{"compound": "3R-MoS2", "space_group": "R3m", "method": "rVV10", "volume [Å³ per atom]": 18.5, "experiment": "volume = 17.73 Å³/atom (diffraction)"}